Simulation summary

When 1T-PdSe2 in P-3m1 is calculated with HSE06, the DOS near E_F (about ±0.2 eV) is 0.291 states/eV per atom and the mean Fermi speed is 5.045 10⁵ m/s.
When NiAgIn4 in P4/mmm (under an applied pressure of 1.5 GPa) is calculated with HSE06, the theoretical band-gap energy is 0.00 eV.
We ran HSE06 on Hg2Cd2Se3Te in Pm and found that its theoretical band-gap energy is 0.32 eV.
We ran r²SCAN on Ta2CO in P4/mmm (in the unit cell of Zr2CO) (remark: without LO-TO splitting) and found that its highest optical phonon frequency at Γ is 389 1/cm.
When Au10SnGe in P-1 is calculated with LDA (remark: doubtful: it includes the strain energy of another functional's geometry), the mixing enthalpy with respect to C2/m Au5Ge and C2/m Au5Sn is -0.481 meV per atom.
We ran r²SCAN on Ir2InGa in P4/mmm and found that its average volume per atom is 15.3 Å³ per atom.
We ran PET-OMat-S (machine-learned potential) on Si2N2O in Cmc21 (-1% uniaxial strain along [001]) and found that its strain energy is 1.171 meV per atom and its axial stress under uniaxial loading (tensile positive) is -3.076 GPa.
When AgHI2 in I4/mcm is calculated with SevenNet-0 (machine-learned potential) (remark: without LO-TO splitting), the highest optical phonon frequency at Γ is 423 1/cm.
When ThOsH6 in R-3m (under an applied pressure of 4 GPa) is calculated with PBEsol0, the theoretical lowest direct bandgap is 4.425 eV.
When Pd2Cl5F3 in Cm is calculated with PBEsol, the average volume per atom is 18.7 Å³ per atom.
Experimentally, CaFeO2 (P4/mmm) has a volume of 12.69 Å³/atom (diffraction). We ran MACE-MPA-0 (machine-learned potential) on infinite-layer CaFeO2 in P4/mmm and found that its average volume per atom is 13.0 Å³ per atom.
When Sn2PtS3Se3 in P3m1 (+2.4% uniaxial strain along [0001]) is calculated with r²SCAN+rVV10, the strain energy is 0.917 meV per atom and the axial stress under uniaxial loading (tensile positive) is 0.510 GPa.
In experiments on Zr2N2S (P-3m1), the volume is 14.43 Å³/atom (diffraction). We ran r²SCAN on α-Zr2N2S and found that its average volume per atom is 14.6 Å³ per atom.
When Cs3NaTe in Pm-3m is calculated with HSE06, the theoretical band-gap energy is 0.58 eV.
We ran PBEsol on HgZnO2 in R3m and found that its ΔE_f is -0.79 eV/atom.
We ran GAM on RbFeS2 in C2/c and found that its average volume per atom is 28.1 Å³ per atom.